DFT results

| Crystal | Space group | Case | lab value | Method | Remark | Result |
|---|---|---|---|---|---|---|
| AgCo₂Zr₃ | P4/mmm | - | - | MS2 | doubtful: the cells may be in different spin or electronic states, so their differences needn't come from the stated change | density of states within about 0.4 eV of the Fermi level 1.173 states/eV per atom |
| InAu₂Pd | I-4m2 | - | - | r2SCAN+SOC | - | density of states within about 0.4 eV of the Fermi level 0.341 states/eV per atom |
| L10 CuAu | - | germanium replacing gold, substituted fraction x = 1/16 | - | HSE12 | doubtful: it relaxed to a cell whose proportions differ from the given one's by over 8% | density of states within about 0.4 eV of the Fermi level 0.215 states/eV per atom |
| CuWTi | P4/nmm | - | - | hybrid DFT (HSE06) | - | density of states within about 0.4 eV of the Fermi level 0.408 states/eV per atom |
| Sc₇Si₂Te₂ | Imm2 | bromine replacing tellurium (7-fold site), substituted fraction x = 1/6 | - | DFT (r2SCAN) | - | density of states within about 0.4 eV of the Fermi level 0.885 states/eV per atom |
| Cr₄CuZnSe₈ | F-43m | - | Cu0.5Zn0.5Cr2Se4 (alloy, Fd-3m): ordered moment = 2.49 μB (for Cr, low-temperature neutron diffraction) | DFT-PBEsol | - | density of states within about 0.4 eV of the Fermi level 0.289 states/eV per atom; spin polarisation near the Fermi level 76.02 %; largest spin moment on one atom 2.667 μB; energy of mixing from CuCr2Se4 and ZnCr2Se4 in the Fd-3m structure 4.820 meV/atom |
| NiFe₂B₂ | P4/mbm | lithium replacing nickel, substituted fraction x = 1/8 | - | hybrid DFT (HSE06) | - | density of states within about 0.4 eV of the Fermi level 0.231 states/eV per atom; spin polarisation near the Fermi level -18.47 %; net spin moment of the cell 42.34 μB; largest spin moment on one atom 2.628 μB |
| Ir₄Ba₃Ge₁₆ | Fmmm | strontium replacing barium (18-fold site), substituted fraction x = 1/6 | - | hybrid DFT (HSE06) | - | density of states within about 0.4 eV of the Fermi level 0.353 states/eV per atom |